Calculated properties

compound	symmetry	system	theory	remark	result	measured
ScAuSn	P-62m	-	BLYP	-	atomic volume 23 Å^3/atom	ScAuSn (F-43m): volume 22.04 Å³/atom (diffraction)
Ti3Sn	Cmcm	at 8 GPa	DFT-r2SCAN	-	atomic volume 17 Å^3/atom	-
FePt8	I4/mmm	-	EAM (force field)	-	lowest zone-centre optic mode frequency (negative when imaginary) 81.09 cm^-1	-
orthorhombic Cr2B	-	ε_biax = +2.4% in the (001) plane	SOGGA	-	density of states N(E) averaged over approximately E_F ± 0.4 eV 0.851 states/eV per atom	-
SrB2PbO6	R-3	ε_biax = +1.5% in the (0001) plane	DFT-HSE06	-	perpendicular strain ε_⊥ along the (0001) normal -1.840 %	-
Hf6MnAs2	P-62m	-	DFT-r2SCAN	doubtful	magnetic moment per atom 0.3 μB/atom	-
MgCuO2	I4mm	lattice parameters set to MgSnO2 values	r²SCAN+D3(BJ)	-	density of states N(E) averaged over approximately E_F ± 0.2 eV 0.178 states/eV per atom; mean magnitude of the group velocity on the Fermi surface 6.530 10⁵ m/s; c11 134.6 GPa; c12 211.3 GPa; c13 -2.74 GPa; c33 -4.66 GPa	-
PdPt4	C2/m	-	DFT-r2SCAN	-	formation enthalpy 0.0 eV/atom	-
Co2Al3	I4/mmm	at 3 GPa	DFT-PBEsol	-	magnetic moment per atom 0.2 μB/atom	-
KHSe	Cc	-	B3PW91	-	calculated minimum vertical band gap 4.238 eV; median of the optical transition energies 8.852 eV	-
Ca2MnS3	P-3m1	-	DFT-PBEsol	not the ground state	atomic volume 20 Å^3/atom	-
Nb3C	Cmcm	-	PET-OMat-S (machine-learned potential)	-	G_VRH 81.46 GPa; aggregate Young's modulus Y (VRH) 217.3 GPa; polycrystalline Poisson's ratio ν (Hill average) 0.334; polycrystalline longitudinal elastic wave velocity v_l 6.308 km s⁻¹; transverse sound velocity v_t of the polycrystalline aggregate 3.148 km s⁻¹; Debye characteristic temperature from elastic data 429.4 K	-